In experiments on TiO2 (I41/amd), the smallest direct gap is 3.5 eV (anatase). Calculations on anatase (TiO2) with PBE yield a calculated direct band gap of 2.488 eV.
Calculations on Ag4V3CoO8 (space group C2/m) with PBE+U yield a highest spin moment of any atom of 2.710 μB.
Calculations on CdZnS2 (space group P3m1) with PET-OMat-S (machine-learned potential) yield a bulk modulus of 59 GPa.
Calculations on GaSbSTe2 (space group R3m) with PBE+D3(BJ) yield an atomic volume of 26.0 Å3/atom.
With PBEsol, we obtain for Ca2CuFeO4 (space group P4/mmm) (+1.2% equibiaxial strain in (001)) a density of electronic states g(E) within roughly 0.2 eV on either side of the Fermi level of 0.423 states/eV per atom, a degree of spin polarisation around EF of -60.66 %, a highest spin moment of any atom of 2.812 μB, an E_strain of 2.988 meV/atom and a mean in-plane stress σ∥ (positive = tensile) of 3.883 GPa.
Calculations on Al6N5Sb (space group Cm) with MACE-MPA-0 (machine-learned potential) yield an atomic volume of 13.7 Å3/atom.
Calculations on NaYbS2 (space group R-3m) with LAK (remark: 4f levels left out) yield a calculated direct band gap of 3.977 eV.
As measured, AlN (P63mc) has a bulk modulus of 207.9 GPa (hexagonal). With PET-MAD-S 1.6 (machine-learned potential), we obtain for wurtzite AlN a bulk modulus of 193 GPa.
Calculations on AlBN2 (space group R3m) ([0001] axis strained by +1%, remaining dimensions unchanged) with SCAN (remark: doubtful) yield a directional harmonic mean hole mass ⟨1/mh*⟩⁻¹ of 0.673 m0.
Calculations on SrCaTi2O6 (space group P4/mmm) (under 8 GPa) with PBEsol yield a calculated electronic band gap of 1.89 eV.
In the lab, HfO2 (P21/c) shows a = 5.116, b = 5.172, c = 5.295 Å (on the paper's own axes). In the lab, HfO2 (monoclinic, P21/c) at ambient pressure shows a density of 10.3 g/cm³ (powder). With PBEsol, we obtain for baddeleyite-type HfO2 (under 9 GPa) a unit-cell edge length a of 4.966 Å, a b of 5.152 Å, a c of 5.081 Å, a crystal density of 10.87 g cm⁻³, an average nearest-neighbor distance of 2.039 Å and a shortest O–X distance (X in the first shell) of 2.010 Å.
Calculations on Ga2AlN3 (space group Cmc2_1) (-0.8% equibiaxial strain in (001)) with GLLB-SC yield an electron band mass of 0.25 m0.
Calculations on LaAlSi (space group I4_1md) ((001) biaxial strain, ε∥ = +2%, ε⊥ = 0) with PET-OMat-S (machine-learned potential) yield an E_strain of 8.958 meV/atom and a mean in-plane stress σ∥ (positive = tensile) of 2.974 GPa.
Calculations on Ga3Al3As5Sb (space group Cm) (+2% equibiaxial strain in (001)) with r2SCAN yield an atomic volume of 24.6 Å3/atom.
With r2SCAN, we obtain for La2ScRuO6 (space group P4/mmm) a total magnetic moment per atom of 0.10 μB per atom.
With PBE, we obtain for ScNbO4 (space group P21) an average of the 7 shortest interatomic distances from the Sc site of 2.180 Å.
With PW91+U, we obtain for Ti3VO8 (space group C2/m) (+0.75% equibiaxial strain in (100)) a highest spin moment of any atom of 0.974 μB.
Calculations on MgCdTe2 (space group I-42d) (+3% strain applied along the [001] axis) with PBE0 yield a calculated electronic band gap of 2.96 eV.
Calculations on Gd3CeO4 (space group Amm2) with PBE yield a heat of formation of -2.67 eV per atom.
With PET-OMat-S (machine-learned potential), we obtain for MoPdSi (space group F-43m) a C11 of 111.6 GPa, a C12 of 148.7 GPa and a C44 of -20.86 GPa.
With PBEsol, we obtain for V3W (space group Fm-3m) a lowest ω_opt(Γ) (< 0 if imaginary) of 207.5 cm⁻¹.
With r2SCAN, we obtain for MgZn2O3 (space group Imm2) (at 15 GPa) an electron band mass of 0.28 m0.
With MACE-MPA-0 (machine-learned potential), we obtain for GaAl6P7 (space group R3m) a lowest ω_opt(Γ) (< 0 if imaginary) of 50.70 cm⁻¹.
With r2SCAN, we obtain for K2Mn3O4 (space group C2/c) a total magnetic moment per atom of 0.00 μB per atom.
With LDA, we obtain for a two-dimensional structure of BiNbSe4 (-1.5% in-plane uniaxial strain perpendicular to the shortest lattice vector) an E_strain of 2.117 meV/atom and a uniaxial stress as force per unit width (positive for tension) of -0.903 N/m.
Calculations on GeSi2N4 (space group P2_1/m) (under 15 GPa) with HSE06@PBE yield a calculated electronic band gap of 5.76 eV.
With PBE+D3, we obtain for Cs2LiBiBr6 (space group Fm-3m) (+0.5% strain applied along the [111] axis) (remark: doubtful) an electron band mass of 0.49 m0.
Calculations on Sc8AlInN10 (space group R-3m) with HSE06 yield a calculated electronic band gap of 1.18 eV.
With PBEsol+D3(BJ), we obtain for GeC (space group P3m1) (-3% equibiaxial strain in (0001)) a directional harmonic mean hole mass ⟨1/mh*⟩⁻¹ of 0.470 m0, an E_strain of 36.20 meV/atom and a mean in-plane stress σ∥ (positive = tensile) of -17.08 GPa.
With bond-order (force field), we obtain for Cd4SeTe3 (space group P3m1) an atomic volume of 32.3 Å3/atom.
Calculations on EuNi9As5 (space group P6_3/mmc) with PBE+U yield a highest spin moment of any atom of 6.730 μB.
Calculations on InGaAlP3 (space group P3m1) (+1% equibiaxial strain in (0001)) with PBEsol (remark: doubtful) yield a static εr of 12.8.